Eu2Cu(SO4)2(TeO3)2 [P-1]; hybrid DFT (HSE06); calculated smallest direct gap: 1.87 eV
monoclinic K2ZnZr2F12·6H2O [P21/c]; hybrid DFT (HSE06); calculated smallest direct gap: 7.58 eV; calculated fundamental gap including spin–orbit effects: 7.58 eV
MgZnFe4O8 [R3m]; hybrid DFT (HSE06); calculated smallest direct gap: 3.22 eV
monoclinic Gd5O4(SeO3)2Cl3 [C2/m]; DFT (r2SCAN); calculated smallest direct gap: 4.04 eV
orthorhombic C9H5NO3 [Pbcn]; r²SCAN+rVV10; calculated smallest direct gap: 1.48 eV
2H-VS2 [P63/mmc]; hybrid DFT (HSE06); calculated smallest direct gap: 0.58 eV
YOF [Pnma]; GW (G0W0@r²SCAN); calculated smallest direct gap: 7.47 eV; spectral weight of the quasiparticle peak at the VBM: 0.79; renormalisation factor Z at the conduction-band minimum: 0.87; calculated fundamental gap including spin–orbit effects: 7.47 eV; calculated Eg^dir (with SOC): 7.47 eV; vs measured: YOF (R-3m): band gap = 7.2 eV (powder)
monoclinic C16H14CdN2O6 [C2/c]; hybrid DFT (HSE06); calculated smallest direct gap: 3.74 eV; calculated fundamental gap including spin–orbit effects: 3.69 eV
orthorhombic Bi2ClF5 [Immm]; DFT (r2SCAN); calculated smallest direct gap: 4.61 eV; calculated fundamental gap including spin–orbit effects: 3.46 eV
rhombohedral NaSeH [R3m]; hybrid DFT (HSE06); calculated smallest direct gap: 3.54 eV; calculated fundamental gap including spin–orbit effects: 3.41 eV; calculated Eg^dir (with SOC): 3.41 eV
BaAg2SiTe2Se2 [C2]; hybrid DFT (HSE06); calculated smallest direct gap: 0.81 eV; calculated fundamental gap including spin–orbit effects: 0.82 eV; calculated Eg^dir (with SOC): 0.82 eV
monoclinic SrLaZnRuO6 [Pc]; hybrid DFT (HSE06); calculated smallest direct gap: 2.79 eV
Co(BF4)F [C2/c]; hybrid DFT (HSE06); calculated smallest direct gap: 5.04 eV
triclinic Rb2SbO(OH)5 [P-1]; hybrid DFT (HSE06); calculated smallest direct gap: 4.99 eV; calculated fundamental gap including spin–orbit effects: 4.98 eV; calculated Eg^dir (with SOC): 4.99 eV
U(PO4)F [Pnma]; hybrid DFT (HSE06); calculated smallest direct gap: 3.36 eV
cubic RaF2 [Fm-3m]; hybrid DFT (HSE06); calculated smallest direct gap: 8.08 eV; calculated fundamental gap including spin–orbit effects: 7.60 eV; calculated Eg^dir (with SOC): 7.94 eV
triclinic C7H10AgN3O3 [P-1]; hybrid DFT (HSE06); calculated smallest direct gap: 3.80 eV; calculated fundamental gap including spin–orbit effects: 3.70 eV
monoclinic K4(Se2)(SeH)2 [C2/m]; hybrid DFT (HSE06); calculated smallest direct gap: 2.54 eV; calculated fundamental gap including spin–orbit effects: 2.31 eV
orthorhombic BaAuPuS3 [Cmcm]; hybrid DFT (HSE06); calculated smallest direct gap: 1.93 eV
trigonal Al2O3 [P-31c]; hybrid DFT (HSE06); calculated smallest direct gap: 7.74 eV; calculated fundamental gap including spin–orbit effects: 7.73 eV; vs measured: Al2O3 (alpha (corundum), R-3c): optical gap = 8.7 eV (optical absorption); Al2O3 (phase not stated): band gap = 8.7 eV (approximate value)
orthorhombic CsTmZnSe3 [Cmcm]; GW (G0W0@r²SCAN) (remark: 4f levels left out); calculated smallest direct gap: 3.90 eV; spectral weight of the quasiparticle peak at the VBM: 0.79; renormalisation factor Z at the conduction-band minimum: 0.81
monoclinic K3(AsF6)Cl2 [C2/m]; hybrid DFT (HSE06); calculated smallest direct gap: 5.01 eV; calculated fundamental gap including spin–orbit effects: 5.01 eV
rhombohedral Th2H2TeSe2 [R-3m]; hybrid DFT (HSE06); calculated smallest direct gap: 3.19 eV; calculated fundamental gap including spin–orbit effects: 2.96 eV; calculated Eg^dir (with SOC): 3.07 eV
C6H8ClN3O5 [P-1]; hybrid DFT (HSE06); calculated smallest direct gap: 4.27 eV; calculated fundamental gap including spin–orbit effects: 4.17 eV
trigonal LiBiCoF6 [P-31c]; r²SCAN+U; calculated smallest direct gap: 3.99 eV; calculated fundamental gap including spin–orbit effects: 3.49 eV
triclinic RbGeTaS5 [P-1]; hybrid DFT (HSE06); calculated smallest direct gap: 1.65 eV; calculated fundamental gap including spin–orbit effects: 1.63 eV; calculated Eg^dir (with SOC): 1.63 eV; vs measured: band gap = 1.92 eV (triclinic)
trigonal CsHgMoCl6 [P312]; hybrid DFT (HSE06); calculated smallest direct gap: 3.00 eV
LiTlNpCl5 [C2/c]; hybrid DFT (HSE06); calculated smallest direct gap: 3.80 eV
monoclinic NaGdCoWO6 [P21]; hybrid DFT (HSE06); calculated smallest direct gap: 3.74 eV; calculated fundamental gap including spin–orbit effects: 3.62 eV
Ca3Rh2Ge3O12 garnet; hybrid DFT (HSE06); calculated smallest direct gap: 3.70 eV; calculated fundamental gap including spin–orbit effects: 3.67 eV
3R-AgInO2; hybrid DFT (HSE06); calculated smallest direct gap: 2.52 eV; calculated fundamental gap including spin–orbit effects: 1.61 eV; vs measured: smallest direct gap = 3.0 eV (3-layer polytype, powder, diffuse reflectance), band gap = 1.92 eV (α, delafossite)
orthorhombic LaNpN3 [Imma]; DFT (r2SCAN); calculated smallest direct gap: 1.01 eV; calculated fundamental gap including spin–orbit effects: 0.39 eV